Computed values

## ordered BeTe$_{0.75}$Se$_{0.25}$ (Amm2, No. 38), under biaxial strain of +3% in the (010) plane
AM05 results
atomic volume: 23 Å³ per atom

## ordered PbHf$_{0.5}$Ti$_{0.5}$Se$_{3}$ (P$\bar{1}$, No. 2)
PET-MAD-S 1.6 (machine-learned potential) results
atomic volume: 28 Å³ per atom

## ordered MoSe$_{0.5}$Te$_{1.5}$ (Pm, No. 6), uniaxial strain ∥ [100]: -1.5%
HSE06+D3(BJ) results
atomic volume: 22 Å³ per atom

## Ti$_{6}$Ga$_{2}$C (P4/mmm, No. 123), uniaxial strain ∥ [001]: -2%
LDA results
atomic volume: 14 Å³ per atom

## ZnAl$_{2}$O$_{4}$ spinel (Fd$\bar{3}$m, No. 227)
PBEsol results
atomic volume: 9 Å³ per atom
measured: volume 9.44 Å³/atom (diffraction)

## Mn$_{3}$Fe$_{5}$ (R32, No. 155)
HSE06 results
atomic volume: 15 Å³ per atom

## CuHg$_{2}$AlSe$_{4}$ (I$\bar{4}$2m, No. 121)
r2SCANh+SOC results
atomic volume: 25 Å³ per atom

## AgSnGaF$_{6}$ (P312, No. 149), under biaxial strain of -3% in the (11$\bar{2}$0) plane
PBEsol results
atomic volume: 15 Å³ per atom

## LaCuO (P4/nmm, No. 129)
HSE06 results
atomic volume: 20 Å³ per atom

## Sr$_{2}$PtAl$_{2}$Ga (P$\bar{6}$m2, No. 187)
OFR2 results
atomic volume: 25 Å³ per atom

## MnAu$_{4}$ (C2/m, No. 12)
PBEsol results
remark: not the ground state
atomic volume: 16 Å³ per atom

## Ba2OsBiO6 (R-3), +0.75% uniaxial strain along [1-100]
B3LYP results
remark: not the ground state
atomic volume: 16 Å³ per atom

## TiVNb$_{2}$O$_{8}$ (Immm, No. 71)
HSE06 results
atomic volume: 11 Å³ per atom

## fluorite-type AuIn$_{2}$
r2SCAN-L results
atomic volume: 25 Å³ per atom
measured: volume 22.91 Å³/atom (diffraction)

## Mg5SeTe4 (I-4m2), -1% biaxial strain in the (001) plane
PBEsol+D3 results
atomic volume: 31 Å³ per atom

## Ga3Al3N4As2 (P3m1)
PET-OMat-S (machine-learned potential) results
atomic volume: 15 Å³ per atom

## Cs5H4F (C2/m)
HSE06 results
atomic volume: 32 Å³ per atom

## NbCuAg (P6$_{3}$/mmc, No. 194)
r2SCAN-L results
atomic volume: 16 Å³ per atom

## CsAcSeTe (R3m, No. 160), uniaxial strain ∥ [0001]: -1.6%
PBEsol results
atomic volume: 40 Å³ per atom

## β-TeO$_{3}$, under biaxial strain of -3% in the (0001) plane
r2SCAN results
remark: doubtful: two programs disagree under PBEsol
atomic volume: 11 Å³ per atom
measured: unstrained TeO3 (R-3c): volume 11.27 Å³/atom (diffraction)

## SrSn5Te6 (C2/m)
r2SCAN+rVV10+SOC results
atomic volume: 33 Å³ per atom

## W$_{2}$PtNi (Pmm2, No. 25)
HISS results
atomic volume: 14 Å³ per atom

## Sb$_{2}$O$_{3}$ (Fdd2, No. 43)
LDA results
atomic volume: 22 Å³ per atom
measured: Sb2O3 (Fd-3m): volume 17.10 Å³/atom (diffraction)

## K$_{2}$Pd$_{3}$Se$_{4}$ (Fmmm, No. 69)
r2SCAN results
atomic volume: 26 Å³ per atom